{"compound": "In2Al5As7", "space_group": "I-4m2", "method": "DFT (PBEsol)", "unit-cell edge length a [Å]": 4.099, "length of lattice vector c [Å]": 40.52, "ρ_calc [g/cc]": 4.337, "average nearest-neighbor distance ⟨d_NN⟩ [Å]": 2.489}
{"compound": "WMoSi4", "space_group": "C2/m, No. 12", "method": "DFT (PBEsol)", "unit-cell edge length a [Å]": 8.458, "unit-cell parameter b [Å]": 3.200, "length of lattice vector c [Å]": 6.400, "ρ_calc [g/cc]": 8.121, "average nearest-neighbor distance ⟨d_NN⟩ [Å]": 2.595, "conventional-cell β [°]": 112.2}
{"compound": "LiMnPO4", "space_group": "Pnma", "experiment": "a = 10.419, b = 6.088, c = 4.73 Å (150 K, four-circle X-ray diffraction, on the paper's own axes), density = 3.5 g/cm³ (lithiophilite)", "method": "DFT (PBE)", "unit-cell edge length a [Å]": 10.54, "unit-cell parameter b [Å]": 6.152, "length of lattice vector c [Å]": 4.776, "ρ_calc [g/cc]": 3.366, "average nearest-neighbor distance ⟨d_NN⟩ [Å]": 1.720, "minimum distance from P to its nearest neighbors [Å]": 1.538}
{"compound": "LaPt5", "space_group": "P6/mmm, No. 191", "system": "uniaxial [1-100] strain of +1.6%", "experiment": "unstrained LaPt5 (P6/mmm): a = 5.393, c = 4.388 Å", "method": "DFT (r2SCAN)", "unit-cell edge length a [Å]": 5.478, "length of lattice vector c [Å]": 4.393, "ρ_calc [g/cc]": 16.40, "average nearest-neighbor distance ⟨d_NN⟩ [Å]": 2.769, "minimum distance from Pt to its nearest neighbors [Å]": 2.693, "longest Pt–X distance (X = first-shell neighbor) [Å]": 2.739}
{"compound": "VSnSSe3", "system": "ultrathin sheet", "method": "DFT (PBE)", "unit-cell edge length a [Å]": 3.545, "unit-cell parameter b [Å]": 6.612, "average nearest-neighbor distance ⟨d_NN⟩ [Å]": 2.481, "thickness d from the bottommost to the topmost atom [Å]": 3.091}
{"compound": "Hf2ZrFe6Ni3", "space_group": "R-3m", "method": "DFT (PBE)", "unit-cell edge length a [Å]": 5.301, "length of lattice vector c [Å]": 19.93}
{"compound": "CdTeMoO6", "space_group": "P-421m, No. 113", "system": "+1.2% (001) biaxial strain", "experiment": "unstrained CdTeMoO6 (tetragonal, P-421m): density = 5.59 g/cm³ (directly measured density); unstrained CdTeMoO6 (P-421m): a = 5.286, c = 9.066 Å (293 K, diffraction)", "method": "PBE+D3(BJ)", "unit-cell edge length a [Å]": 5.361, "length of lattice vector c [Å]": 9.000, "ρ_calc [g/cc]": 5.546, "average nearest-neighbor distance ⟨d_NN⟩ [Å]": 1.879, "minimum distance from Te to its nearest neighbors [Å]": 1.912, "longest Te–X distance (X = first-shell neighbor) [Å]": 2.186}
{"compound": "In2TeSe", "space_group": "Cm, No. 8", "method": "PBE+D3(BJ)", "unit-cell edge length a [Å]": 21.68, "unit-cell parameter b [Å]": 4.185, "length of lattice vector c [Å]": 8.871, "ρ_calc [g/cc]": 5.593, "average nearest-neighbor distance ⟨d_NN⟩ [Å]": 2.729, "conventional-cell β [°]": 105.1}